First-principles data

Crystal, Space group, Case, Functional, Result, lab value
WO3, Pm-3m, -, PBE, mean distance to the closest neighbouring atom 1.911 angstrom; a-axis length 3.821 angstrom; mean W-site bond distance (CN = 6) 1.911 angstrom, a = 3.772 Å (powder)
Ta4Ru2N3, C2/m, "+1.5% biaxial strain in the (001) plane, other dimensions held", r2SCAN, mean distance to the closest neighbouring atom 2.132 angstrom; d_min(Ru–first shell) 2.200 angstrom; longest Ru–neighbour distance in the first coordination sphere 2.254 angstrom, -
GeSe2, -, two-dimensional structure, PBEsol, mean distance to the closest neighbouring atom 2.551 angstrom; vertical height h between the lowest and highest atoms 3.019 angstrom; a-axis length 3.563 angstrom; mean Ge-site bond distance (CN = 6) 2.551 angstrom, -
Au5Pd3Sn8, "P-3m1, trigonal", constrained to the Au5Cu3Sn8 lattice, PBEsol, mean distance to the closest neighbouring atom 2.698 angstrom; mean Pd-site bond distance (CN = 8) 2.717 angstrom, -
W3MoS4Se4, P3m1, "-3% biaxial strain in the (0001) plane, other dimensions held", PBE+D3(BJ), mean distance to the closest neighbouring atom 2.441 angstrom; d_min(S–first shell) 2.383 angstrom; longest S–neighbour distance in the first coordination sphere 2.400 angstrom, -
IrPtSi4, "P4/mmm, tetragonal", applied [100]–[001] shear of +3%, PBE, mean distance to the closest neighbouring atom 2.475 angstrom; d_min(Si–first shell) 2.465 angstrom; longest Si–neighbour distance in the first coordination sphere 2.940 angstrom, -
TaW3S4Se4, P3m1, +2.4% shear strain between [1-100] and [11-20], PBE+D3(BJ), mean distance to the closest neighbouring atom 2.467 angstrom; d_min(Ta–first shell) 2.446 angstrom; longest Ta–neighbour distance in the first coordination sphere 2.466 angstrom, -
GdAlO3, P3m1, on the lattice of GdScO3, LDA, mean distance to the closest neighbouring atom 2.020 angstrom; mean Al-site bond distance (CN = 4) 1.970 angstrom, -